We ran DFT (r2SCAN) on a neutral Pt antisite on the Pd site in PdPtCoV [I-4m2] (32-atom cell) (remark: doubtful) and found that its DOS within ~0.4 eV of E$_{F}$ is 0.669 states/eV per atom, its degree of spin polarisation around E$_{F}$ is -53.92 %, its total magnetic moment per cell is 2.353 μB and its largest local magnetic moment (spin contribution) is 1.881 μB.

When substitutional S on the P site (next to 2 Pd and 2 Si) in PdSi$_{2}$P$_{3}$ [Imm2] (1 in 15) is calculated with DFT (r2SCAN) (remark: doubtful: the average over energy may be far from the value at the Fermi level itself, and can even change the other way), the DOS within ~0.4 eV of E$_{F}$ is 0.160 states/eV per atom.

When substitutional Ga on the Zn site (site 2 of 2) in Zn$_{4}$Cu$_{3}$Pt [Pmma] (1 in 16) is calculated with hybrid DFT (HSE06), the DOS within ~0.4 eV of E$_{F}$ is 0.238 states/eV per atom.

When substitutional Bi on the As site (4-fold site) in Rh$_{4}$MgCa$_{2}$As$_{3}$ [P-4m2] (1 in 12) is calculated with HSEsol, the DOS within ~0.4 eV of E$_{F}$ is 0.337 states/eV per atom.

When a neutral Mn antisite on the Ir site in NiIrMnV [Pmmm] (32-atom cell) is calculated with DFT (r2SCAN) (remark: doubtful), the DOS within ~0.4 eV of E$_{F}$ is 0.767 states/eV per atom, the degree of spin polarisation around E$_{F}$ is -39.72 %, the total magnetic moment per cell is 22.03 μB and the largest local magnetic moment (spin contribution) is 3.500 μB.

When substitutional Ni on the Si site in gamma-pentaniobium trisilicide (1 in 12) is calculated with DFT (r2SCAN), the DOS within ~0.4 eV of E$_{F}$ is 0.646 states/eV per atom.

When substitutional Nb on the Ta site in tantalum disulfide [R-3m] (1 in 8) is calculated with r2SCAN+D3(BJ), the DOS within ~0.4 eV of E$_{F}$ is 0.447 states/eV per atom.

When a neutral vacant Se site (site 1 of 5) in Pt$_{3}$ZrSe$_{5}$Te$_{3}$ [P3m1] (36-atom cell) is calculated with BEEF-vdW, the DOS within ~0.4 eV of E$_{F}$ is 0.371 states/eV per atom.

When δ-Al$_{3}$Ni$_{2}$ is calculated with revTPSS, the DOS within ~0.4 eV of E$_{F}$ is 0.288 states/eV per atom.

We ran DFT-PBEsol on substitutional Sc on the Cu site in T′-lanthanum cuprate [I4/mmm] (1 in 5) and found that its DOS within ~0.4 eV of E$_{F}$ is 0.090 states/eV per atom.

We ran HISS on a neutral vacant W site in Al$_{2}$Mo$_{3}$W$_{3}$ [R32] (32-atom cell) and found that its DOS within ~0.4 eV of E$_{F}$ is 0.373 states/eV per atom.

When a neutral Al antisite on the Ti site in Al$_{2}$Pt$_{2}$FeMnTi$_{2}$ [P-4m2] (32-atom cell) is calculated with hybrid DFT (HSE06), the DOS within ~0.4 eV of E$_{F}$ is 0.229 states/eV per atom, the degree of spin polarisation around E$_{F}$ is 2.86 %, the total magnetic moment per cell is 3.18 μB and the largest local magnetic moment (spin contribution) is 1.946 μB.

We ran hybrid DFT (HSE06) on Ga$_{2}$IrVZr$_{4}$ [I4/mmm] and found that its DOS within ~0.4 eV of E$_{F}$ is 0.466 states/eV per atom.

We ran DFT (r2SCAN) on a neutral vacant Sr site (next to 3 Pd) in AuPd$_{5}$Sr$_{8}$ [I-4] (28-atom cell) and found that its DOS within ~0.4 eV of E$_{F}$ is 0.421 states/eV per atom.

We ran rVV10 on a neutral O interstitial in TiMo3S7Te [P3m1] (36-atom cell) (remark: doubtful: the average over energy may be far from the value at the Fermi level itself, and can even change the other way) and found that its DOS within ~0.4 eV of E$_{F}$ is 0.177 states/eV per atom.

We ran hybrid DFT (HSE06) on a neutral Ir vacancy in ZrIrRhIn [I-4m2] (32-atom cell) and found that its DOS within ~0.4 eV of E$_{F}$ is 0.269 states/eV per atom.

When a neutral O interstitial in Ca3Cu2O5 [Immm] (50-atom cell) is calculated with r2SCAN-L, the DOS within ~0.4 eV of E$_{F}$ is 0.209 states/eV per atom.

When a neutral vacant Cu site in Cu$_{6}$Pt [R-3] (28-atom cell) is calculated with DFT (r2SCAN), the DOS within ~0.4 eV of E$_{F}$ is 0.310 states/eV per atom.

When a neutral vacant Ga site (6-fold site) in Ga$_{9}$Cu$_{2}$Y$_{3}$ [C2/m] (28-atom cell) is calculated with DFT-PBEsol, the DOS within ~0.4 eV of E$_{F}$ is 0.359 states/eV per atom.

When Ga$_{4}$AgCa [C2/m] is calculated with v2-sregTM, the DOS within ~0.4 eV of E$_{F}$ is 0.346 states/eV per atom.

We ran DFT-PBEsol on La substituting for Zr in ZrS [P4/nmm] (1 in 16) and found that its DOS within ~0.4 eV of E$_{F}$ is 0.575 states/eV per atom.

When Mo$_{2}$LaSi$_{2}$C [P4/mmm] is calculated with r2SCAN+SOC, the DOS within ~0.4 eV of E$_{F}$ is 0.469 states/eV per atom.

We ran r2SCAN-L on Co$_{4}$YMg [F-43m] and found that its DOS within ~0.4 eV of E$_{F}$ is 0.998 states/eV per atom, its degree of spin polarisation around E$_{F}$ is -63.86 % and its largest local magnetic moment (spin contribution) is 1.395 μB. When it is measured, the ordered moment is 1 μB (for Co, spontaneous magnetization per Co atom).

We ran DFT (r2SCAN) on substitutional Ta on the Hf site in NbHf$_{2}$C$_{3}$ [P-3m1] (1 in 8) and found that its DOS within ~0.4 eV of E$_{F}$ is 0.237 states/eV per atom.

We ran hybrid DFT (HSE06) on substitutional Cd on the Ge site in dinickel germanide [P6$_{3}$/mmc] (1 in 12) and found that its DOS within ~0.4 eV of E$_{F}$ is 0.400 states/eV per atom.

We ran DFT-PBEsol on a neutral vacant Ge site in Pd$_{9}$Ti$_{2}$Ge [P4/mmm] (48-atom cell) and found that its DOS within ~0.4 eV of E$_{F}$ is 0.488 states/eV per atom.

We ran DFT-PBEsol on a neutral Pt antisite on the Ir site in Al$_{5}$PtCo$_{2}$Ir$_{2}$ [C2/m] (30-atom cell) (remark: doubtful: it relaxed to a cell whose proportions differ from the given one's by over 8%) and found that its DOS within ~0.4 eV of E$_{F}$ is 0.371 states/eV per atom.

We ran DFT (r2SCAN) on ZnPt$_{4}$Mg$_{3}$ [I4/mmm] and found that its DOS within ~0.4 eV of E$_{F}$ is 0.234 states/eV per atom.

When a neutral Zr self-interstitial in In$_{5}$IrZr [P4/mmm] (28-atom cell) is calculated with r2SCAN+SOC, the DOS within ~0.4 eV of E$_{F}$ is 0.428 states/eV per atom.

We ran DFT-PBEsol on a neutral vacant Si site in Au$_{3}$Ba$_{2}$Si [Pmm2] (24-atom cell) and found that its DOS within ~0.4 eV of E$_{F}$ is 0.543 states/eV per atom.

We ran hybrid DFT (HSE06) on SnZn$_{4}$Au$_{3}$Ba$_{2}$ [C222] and found that its DOS within ~0.4 eV of E$_{F}$ is 0.413 states/eV per atom.

When Ga$_{5}$RuY [P4/mmm] is calculated with HSEsol, the DOS within ~0.4 eV of E$_{F}$ is 0.276 states/eV per atom.